Formula; Symmetry; System; Theory; Result; observed
VCo2Pd; R-3m; -; DFT-r2SCAN; net magnetic moment μ 0.3 μ_B/atom; -
Nb2ZrC2; Immm, No. 71; -; DFT-r2SCAN; net magnetic moment μ 0.0 μ_B/atom; -
Cu2TcI6; R-3; -; DFT-r2SCAN; "maximum local magnetic moment 2.23 μ_B; μ0M 0.00 T; ferromagnetic stabilization energy relative to the lowest competing magnetic order -17 meV per magnetic atom"; -
ScAlB2O6; R-3, No. 148; -; DFT-r2SCAN; K0 200 GPa; -
Ti5RhSb2; I4/mcm; (100) surface; DFT-r2SCAN; E_surf 1.3 J m-2; -
CaCTeO5; Pbca; -; DFT-r2SCAN; cell volume per atom 13 Å3/atom; volume = 12.92 Å³/atom (diffraction)
Co3Al2B2; Cmmm; -; the RPA on the volume (on r2SCAN's orbitals); RPA atomic volume 9.92 Å3/atom; -
NaP4N7; C2/c, No. 15; -; diffusion Monte Carlo on cohesion (with LDA's fixed nodes); DMC cohesive energy 4.61 eV per atom; -